Compound, Space group, System, expt., Method, Remark, Calculated E_gap [eV]
cubic BZO, No. 221, -, "band gap = 5.1 eV (powder, UV-vis diffuse reflectance)", DFT (PBEsol), -, 3.13
Cu3 In1 O2, No. 67, -, -, r2SCAN+D4, -, 0.00
Al6 Pt6 W1, No. 8, -3% biaxial strain parallel to (001), -, DFT (r2SCAN), -, 0.00
Cl1 Hg2 P1, No. 156, -, -, DFT (PBEsol), -, 0.00
Cd1 O6 Zn5, No. 156, -1% biaxial strain parallel to (0001), -, HSE06@PBE, -, 1.70
WMoS2Se2, P-6m2, +0.75% uniaxial strain along [1-100], "WMoS2Se2 (alloy, P63/mmc): optical gap = 1.74 eV (nanostructure, UV-Vis absorbance)", GW (G0W0 from PBE), doubtful, 0.93
Ag1 F2 Li1, No. 122, -, -, HSE06@PBE, -, 3.17
K2SeBr6, Fm-3m, "+1% uniaxial strain along [110], other dimensions held", -, PBE0, -, 3.13